[r²SCAN+U, quasi-harmonic to first order] calcite-type iron borate: r2SCAN+U CTE along c at room temperature = 12.5 ppm/K [measured: linear thermal expansion coefficient = 8 10⁻⁶/K (powder, 295 to 903 K, high-temperature X-ray diffraction)]
[r²SCAN+U, quasi-harmonic to first order] hexagonal FeInO3 in P63/mmc, hexagonal: r2SCAN+U CTE along c at room temperature = 4.7 ppm/K